Simulation summary

[GGA-PBE] monoclinic lithium metatitanate (space group No. 12), ordering with C2/m symmetry, 39% of pairs unlike: atomic volume = 10.2 Å3/atom; vs experiment: Li2TiO3 (C2/c): volume 8.86 Å³/atom (diffraction)
[r2SCAN+rVV10] CsTaS3 (space group P63mc), on the lattice of CsTaSe3: calculated bandgap = 0.92 eV
[RPBE+D3] MgCuPBr (space group P4/mmm): N(E) within ~0.2 eV of EF = 0.629 states/eV per atom, mean Fermi velocity ⟨vF⟩ = 4.077 10⁵ m/s
[GGA-PBE] monoclinic NiRuPt2Si4 (space group No. 6): average distance from the Ru site to its 10 nearest neighbors = 2.650 angstrom